tellurium trioxide (TeO$_{3}$) (P6$_{3}$22) by HSE06 => calculated energy gap 1.96 eV [measured: TeO3 (VF3-type rhombohedral (phase I, beta-TeO3), R-3c): band gap = 3.25 eV (powder)]
AgMg$_{2}$InTe$_{4}$ (I$\bar{4}$) by DD-r²SCANH with spin-orbit coupling => calculated energy gap 2.14 eV
Li$_{4}$BaTe$_{3}$ (P4/mmm) by DD-r²SCANH with spin-orbit coupling => calculated energy gap 2.45 eV
AlF$_{3}$·H$_{2}$O (Cm) by HSE06 => calculated energy gap 8.81 eV
LaAlTeO6 (P312) by HSE06 => calculated energy gap 5.47 eV
NaMnTe$_{2}$ (I2$_{1}$2$_{1}$2$_{1}$) by r²SCAN => calculated energy gap 0.13 eV
berlinite (aluminium phosphate) (P3$_{1}$21) by DD-r²SCANH => calculated energy gap 10.56 eV [measured: AlPO4 (phase not stated): optical gap = 8.1 eV]
SbI$_{3}$Br$_{2}$Cl$_{6}$ (P$\bar{1}$) by HSE06 => calculated energy gap 1.81 eV
ZnAl2S4 (I-4) by r²SCANh => calculated energy gap 4.29 eV [measured: ZnAl2S4 (layered hexagonal): band gap = 4.36 eV]
Na5Ag2Cl7 (I4/mmm) by HSE06 => calculated energy gap 3.33 eV
Al$_{2}$Ta$_{6}$O$_{11}$ (P$\bar{3}$m1) by HSE06 => calculated energy gap 1.87 eV
lithium orthoplumbate (Li$_{4}$PbO$_{4}$) (P$\bar{4}$3m) by r²SCANh => calculated energy gap 2.89 eV
CsAu$_{3}$Te$_{2}$ (P$\bar{3}$m1) by r²SCAN+rVV10 => calculated energy gap 2.04 eV
K$_{2}$Zn$_{2}$W$_{3}$O$_{12}$ (P1) by HSE06 => calculated energy gap 5.74 eV
YZrO$_{2}$N (C2/c) by HSE06 => calculated energy gap 3.53 eV
Rh2PbBi (P-6m2) by r²SCAN => calculated energy gap 0.00 eV
KNbS2 (R-3m) by HSE06 => calculated energy gap 1.26 eV
RbInTe$_{3}$ (P2$_{1}$/c) by HSE06 => calculated energy gap 1.72 eV
Mn$_{2}$WMoO$_{6}$ (P1) by r²SCAN+U => calculated energy gap 1.56 eV
ZrNb$_{2}$B$_{4}$ (Immm) by PBE => calculated energy gap 0.00 eV
KBaAs (P6$_{3}$/mmc) by r²SCAN+rVV10 => calculated energy gap 0.52 eV
Sc3SnB4 (Pmmm) by PBE => calculated energy gap 0.00 eV
L10 CoPt (P4/mmm) by PBE => calculated energy gap 0.00 eV [measured: CoPt (phase not stated): band gap = 0 eV (metallic, no gap)]
CsNaSn$_{2}$ (P2$_{1}$/c) by r²SCAN => calculated energy gap 1.12 eV
LaSiTe3 (P21/c) by HSE06 => calculated energy gap 2.03 eV
orthorhombic SrTlI₃ (Pnma) by HSE06 => calculated energy gap 4.02 eV
KOH·4H$_{2}$O (Cm) by r²SCAN+rVV10 => calculated energy gap 5.42 eV
K3Na2Lu7O13 (Pmn21) by r²SCANh => calculated energy gap 5.18 eV
AgCd$_{2}$GaO$_{4}$ (P$\bar{3}$m1) by r²SCAN => calculated energy gap 0.00 eV
Rb2HgPdF6 (Fm-3m) by HSE06 => calculated energy gap 2.43 eV
Li$_{7}$N$_{2}$Cl (P$\bar{3}$m1) by HSE06 => calculated energy gap 2.60 eV
MgMnP$_{2}$O$_{6}$ (P312) by r²SCAN+U => calculated energy gap 4.69 eV